Calculated properties

When zircon-type TaBO4 (temperature: 300) is calculated with DFT-r2SCAN, the c-axis lattice thermal conductivity at 300 K from the Boltzmann transport equation with r2SCAN is 51.80 W/(m K). When BaSn2Te2Se in I4/mmm is calculated with TASK, the calculated smallest vertical gap minus fundamental gap at the TASK level is 0.02 eV. When Ni3Ga2Al in P6/mmm is calculated with DFT-r2SCAN, the cell volume per atom is 14 Å³/atom. We ran r2SCAN+rVV10 on the (11-1) surface of Rb3AsTe3 in C2/c (remark: perhaps lowered by a distortion) and found that its specific surface energy is 0.3 J/m². We ran DFT-HSE06 on aluminum carbide (Al6C5) in R-3c and found that its ΔHf is 0.5 eV atom⁻¹. We ran DFT-HSE06 on MgGeN2 in Pmc21 and found that its calculated electronic band gap is 3.4 eV. Experimentally, MgGeN2 (Pna21) has a band gap of 4.28 eV (film, optical transmittance). We ran phonons at Γ and the response to a field (r2SCAN) on KBaBiUO7 in Imma (temperature: 900, bands: hse06, carriers: electrons, doping: 19) and found that its ε_static as supplied to AMSET is 16.3 and its effective polar-mode energy Epo is 44 meV. When magnesium manganese titanium oxide (Mg2MnTi3O8) in R3m (u: 3.0, double counting: following, bands: pbesol, kelvin: 600) is calculated with PBEsol+DMFT at 600 K with U = 3 eV (remark: with mostly assumed scattering), the thermoelectric power factor S²σ of the paramagnetic phase at 600 K from DMFT is 8.7 μW/(cm K²) and the κe(600 K) from paramagnetic DMFT is 4.5 W/(m K).